Simulation summary

formula; symmetry; case; functional; remark; atomic volume [A^3/atom]; lab value
Br1 Ca2 Sb1; #123; -; GGA-PBEsol; -; 29.7; -
wurtzite HgSe; P63mc; -; PET-OMAD-S (machine-learned potential); -; 28.8; HgSe (F-43m): volume 28.07 Å³/atom (diffraction)
Mg2 O1 S1; #59; -0.8% equibiaxial strain in (001); r²SCAN+D3(BJ); -; 13.4; -
K1 Na2 P1; #59; -; HSE; -; 28.1; -
Al1 Ir2 Y1 Zr1; #119; [001] axis strained uniaxially by -2.4%; PET-OMat-S (machine-learned potential); -; 20.0; -
Al5 Ir4 Mo1; #123; -; HSE; -; 13.6; -
Ag3 La4 Zn1; #123; -; PET-OMAD-S (machine-learned potential); -; 26.1; -
B2 In1 Mo4 P1; #187; -; BEEF-vdW; -; 14.1; -
Bi1 O5 V1; #15; -0.75% equibiaxial strain in (001); GGA-PBEsol; -; 15.7; -
TiCoSb (titanium cobalt antimonide); #129; -; HSE; -; 15.8; -
Cd2 Hg1 S3 Se1 Zn1; #6; -; MACE-MPA-0 (machine-learned potential); -; 25.8; -
H6 Mg2 Ru1; #225; -; PET-OMAD-S (machine-learned potential); -; 7.9; -
C1 Ge1 Si4; #8; -; r²SCAN+SOC; -; 17.1; -
Al5 N2 P3; #160; -; PET-MAD-S 1.6 (machine-learned potential); -; 16.1; -
B2 N1 P1; #160; -; LDA; -; 8.5; -
SrRuO3 (SRO); #140; [001] axis strained uniaxially by +2%; HSE; -; 12.0; unstrained SrRuO3 (Pnma): volume 12.08 Å³/atom (diffraction)
Al5 In1 Sb6; #146; -; r²SCAN; -; 30.4; -
Ca1 Cd3 Zn1; #107; -; AM05; -; 22.8; -
Cu2 Mo1 Rh1; #123; -; LDA; -; 12.7; -
Zn4SSe2Te; Pmm2; -; PET-MAD-S 1.6 (machine-learned potential); -; 23.3; -
Ge1 N1 Ti2; #194; -; WC; -; 12.7; -
Cu2 La1 Mg1 Zn2; #164; -; GGA-PBEsol; -; 18.1; -
Cd1 In2 Pt9; #164; -; HSEsol+SOC; -; 15.6; -
Mg5 S1 Se4; #139; +1.5% equibiaxial strain in (001); BLYP; -; 21.8; -
Y6C2NO3; C2/m; -; r²SCAN; -; 14.9; -
Mo1 Nb1 S3 Se1; #156; [11-20] axis strained uniaxially by +1.5%; SCAN+rVV10; -; 19.5; -
Ir1 Pt10 Rh1; #12; +4.5% equibiaxial strain in (001); HSE; -; 15.2; -
Na1 Se2 Y1; #164; -; GGA-PBEsol; -; 25.4; -
beta-NaFeO2-type zinc germanium nitride; -; -; r²SCAN; -; 11.3; volume 11.40 Å³/atom (diffraction)
Au3 Bi1 S4; #121; -; r²SCAN; doubtful: two programs disagree under PBEsol; 24.3; -
Ag1 Al1 Pd1 Pt1; #139; -; GGA-PBEsol; -; 14.8; -
HfTiW6; Cmmm; -; HSE; -; 16.2; -